DFT results

1. CdGeO4Zn (space group Cmcm), neutral O vacancy defect (Vac_{O}) (4-fold site), supercell of 28 atoms: DFT-LDA calculated widest DOS gap near the Fermi level E_F 1.212 eV, calculated ε(lowest unoccupied) − ε(highest occupied) 1.212 eV
2. IrMgNi2O6 (space group R3): SCAN0 (remark: doubtful) calculated widest DOS gap near the Fermi level E_F 1.351 eV, calculated ε(lowest unoccupied) − ε(highest occupied) 1.351 eV, highest spin magnetic moment among all atomic sites 1.680 Bohr magnetons
3. Ag2CdSnSe4 (space group I-42m): HSE06 hybrid DFT calculated widest DOS gap near the Fermi level E_F 0.847 eV, calculated ε(lowest unoccupied) − ε(highest occupied) 0.847 eV
4. SiP (space group P-3m1), Sn substituting for Si, 1 in 18: HSE06+D3(BJ) calculated widest DOS gap near the Fermi level E_F 0.965 eV, calculated ε(lowest unoccupied) − ε(highest occupied) 0.965 eV [lab value: undoped SiP (Cmc21): band gap = 1.71 eV]